According to PBE0, scheelite-type YVO₄ has a calculated band gap of 5.2 eV. In the lab, YVO4 (zircon, I41/amd) shows a band gap of 3.8 eV (single crystal, optical absorption and reflectance).
At the PET-OMAD-S (machine-learned potential) level, Ga4Bi3Sb (P-43m) shows a transverse speed of sound in a polycrystal of 1.635 km/s and an elastic Debye temperature of 173.5 K.
According to SOGGA, ScSbSe (#129) (remark: without LO-TO splitting) has a highest zone-center phonon frequency of 262 cm-1.
At the mTASK level, Ba₂Au₂SnSbGe₄ (#38) shows a calculated band gap of 0.0 eV.
According to r2SCAN+D4, KNaMg₂As₂ (#99) has a mean electron effective mass of 0.18 m_e.
According to LDA, Ta₂WPtSe₈ (#156) has a density of states within about 0.4 eV of the Fermi level of 0.537 states/eV per atom.
At the HSE06 level, MgSc₂In (#47) shows a bulk modulus of 62 GPa.
At the HSE06 level, CrMo₂Fe₆Si₃ (#71) shows a volume of 11 Å³/atom.
According to DD-RSH-CAM, BaMg2Sb2 (P-3m1) has a calculated smallest direct gap of 1.989 eV.
At the vdW-DF2 level, La₄Mg₃Ga (#166) shows a calculated band gap of 0.0 eV.
According to PBEsol, Ti₆In₂N (#164) has a formation energy of -0.6 eV/atom.
At the MACE-MPA-0 (machine-learned potential) level, Hf₂VNbN₄ (#156) (remark: without LO-TO splitting) shows a highest zone-center phonon frequency of 594 cm-1.